First-principles data

crystal	symmetry	case	lab value	method	V/N [A^3/atom]
rock-salt tin antimonide	-	-	volume 28.79 Å³/atom (diffraction)	PBEsol	28.2
MgSnZn₂O₄	#111	+0.8% uniaxial deformation along [001]	-	PBE	14.0
Ti₃Nb₃Al₂C₄	#156	-	-	PBE	13.1
CsCl-type MgY	-	-	volume 27.20 Å³/atom (diffraction)	r2SCAN	27.7